DFT results

1. palladium hydride (space group Fm-3m): rev-vdW-DF2 shear modulus (isotropic average) 38.8 GPa, effective isotropic Young modulus Y 109 GPa, Poisson coefficient ν in the isotropic approximation 0.402, C11 211 GPa, C12 171 GPa, C13 171 GPa
2. cementite (iron carbide): rVV10 shear modulus (isotropic average) 64.1 GPa, effective isotropic Young modulus Y 174 GPa, Poisson coefficient ν in the isotropic approximation 0.358, C11 352 GPa, C12 155 GPa, C13 123 GPa; vs experiment: shear modulus 74 GPa (laser ultrasonics at room temperature), Young's modulus 196 GPa (cementite, polycrystal), Poisson's ratio 0.301 (laser ultrasonics at room temperature)
3. bcc potassium: optB88-vdW shear modulus (isotropic average) 1.31 GPa, effective isotropic Young modulus Y 3.55 GPa, Poisson coefficient ν in the isotropic approximation 0.351, C11 4.5 GPa, C12 3.7 GPa, C13 3.7 GPa; vs experiment: shear modulus 1.3 GPa (bcc), Young's modulus 3.6 GPa (bcc), Poisson's ratio 0.35 (bcc, 298 K, annealed), C11 3.715 GPa (single crystal), C12 3.14 GPa (A2, single crystal, 298 K, adiabatic)
4. γ-copper(I) bromide: MS2 shear modulus (isotropic average) 11.2 GPa, effective isotropic Young modulus Y 31.1 GPa, Poisson coefficient ν in the isotropic approximation 0.393, C11 56.8 GPa, C12 44.3 GPa, C13 44.3 GPa; vs experiment: C11 43.5 GPa, C12 34.9 GPa
5. NaCl-type thulium monotelluride, 4f electrons treated as valence: LDA+U shear modulus (isotropic average) 31.6 GPa, effective isotropic Young modulus Y 77.1 GPa, Poisson coefficient ν in the isotropic approximation 0.221, C11 121 GPa, C12 8.4 GPa, C13 8.4 GPa; vs experiment: C11 102 GPa, C12 6 GPa
6. rock-salt AgCl (space group Fm-3m): PBEsol shear modulus (isotropic average) 7.73 GPa, effective isotropic Young modulus Y 22.2 GPa, Poisson coefficient ν in the isotropic approximation 0.435, C11 77.2 GPa, C12 46.3 GPa, C13 46.3 GPa; vs experiment: shear modulus 8.1 GPa (rock salt, 300 K, Hill average of single-crystal constants, ultrasonic pulse), Young's modulus 19.99 GPa (single crystal), Poisson's ratio 0.41 (cerargyrite), C11 60.1 GPa (NaCl type, single crystal, 298 K), C12 36.1 GPa (cubic, single crystal, 298 K)
7. rutile-type iron(II) fluoride: r2SCAN+U shear modulus (isotropic average) 34.3 GPa, effective isotropic Young modulus Y 93.0 GPa, Poisson coefficient ν in the isotropic approximation 0.356, C11 124 GPa, C12 97.0 GPa, C13 91.0 GPa; vs experiment: C11 121.1 GPa (298 K), C12 98.72 GPa (1.5 K), C13 88.81 GPa (298 K)
8. NbIr (space group P4/mmm): r²SCAN shear modulus (isotropic average) 108 GPa, effective isotropic Young modulus Y 287 GPa, Poisson coefficient ν in the isotropic approximation 0.327, C33 471 GPa, C44 134 GPa, C66 47.8 GPa; vs experiment: Young's modulus 268 GPa (L1_0)
9. titanium aluminum carbide 312 (space group P6_3/mmc): rev-vdW-DF2 shear modulus (isotropic average) 130 GPa, effective isotropic Young modulus Y 308 GPa, Poisson coefficient ν in the isotropic approximation 0.184, C11 362 GPa, C12 77.7 GPa, C13 72.5 GPa; vs experiment: shear modulus 124 GPa (295 K, pulse-echo ultrasound), Young's modulus 306 GPa, Poisson's ratio 0.2
10. chalcopyrite silver gallium sulfide: vdW-DF3-opt2 shear modulus (isotropic average) 18.4 GPa, effective isotropic Young modulus Y 50.4 GPa, Poisson coefficient ν in the isotropic approximation 0.373, C11 86.4 GPa, C12 59.2 GPa, C13 57.4 GPa; vs experiment: shear modulus 19 GPa, Young's modulus 52 GPa, Poisson's ratio 0.37, C11 87.9 GPa (tetragonal, single crystal, 298 K), C12 56 GPa (average of published measurements), C13 59.2 GPa (tetragonal, single crystal, 298 K)
11. W5B21 (space group P6_3/m): rev-vdW-DF2 shear modulus (isotropic average) 241 GPa, effective isotropic Young modulus Y 565 GPa, Poisson coefficient ν in the isotropic approximation 0.170
12. hcp Hf (space group P63/mmc): revPBE+D3 shear modulus (isotropic average) 60.3 GPa, effective isotropic Young modulus Y 153 GPa, Poisson coefficient ν in the isotropic approximation 0.272, C11 192 GPa, C12 71.3 GPa, C13 67.9 GPa; vs experiment: shear modulus 55.8 GPa (hcp), Young's modulus 138 GPa (hexagonal, 298 K), Poisson's ratio 0.29 (298 K), C11 181.1 GPa (hexagonal, single crystal, 293 K), C12 77.2 GPa (α, hcp, single crystal, 298 K, adiabatic), C13 66.1 GPa (single crystal, 298 K)
13. sodium β-alumina (NaAl11O17): rev-vdW-DF2 shear modulus (isotropic average) 69.2 GPa, effective isotropic Young modulus Y 181 GPa, Poisson coefficient ν in the isotropic approximation 0.305, C11 322 GPa, C12 125 GPa, C13 65.6 GPa; vs experiment: Young's modulus 210 GPa (beta alumina, ceramic, nominal composition), Poisson's ratio 0.25 (beta alumina, ceramic, nominal composition), C11 351 GPa (beta alumina, single crystal, optical interferometry), C12 143 GPa (beta alumina, single crystal, inelastic neutron scattering)
14. boron carbide (space group Cm): HSE06 shear modulus (isotropic average) 214 GPa, effective isotropic Young modulus Y 501 GPa, Poisson coefficient ν in the isotropic approximation 0.169; vs experiment: B4C (R-3m): shear modulus 182 GPa (300 K), Young's modulus 448 GPa (ceramic, hot pressed), Poisson's ratio 0.18 (ceramic, hot-pressed, 99.5% dense)
15. villiaumite (sodium fluoride): vdW-DF3-opt2 shear modulus (isotropic average) 33.7 GPa, effective isotropic Young modulus Y 82.7 GPa, Poisson coefficient ν in the isotropic approximation 0.226, C11 110 GPa, C12 20.7 GPa, C13 20.7 GPa; vs experiment: shear modulus 31.4 GPa, Young's modulus 76 GPa, Poisson's ratio 0.24 (single crystal, 300 K, isotropic average of handbook single-crystal elastic constants), C11 97 GPa, C12 23.8 GPa (NaCl type, single crystal, 300 K, adiabatic)
16. chalcopyrite cadmium silicon phosphide: MS2 shear modulus (isotropic average) 42.5 GPa, effective isotropic Young modulus Y 109 GPa, Poisson coefficient ν in the isotropic approximation 0.287, C11 129 GPa, C12 61.9 GPa, C13 69.0 GPa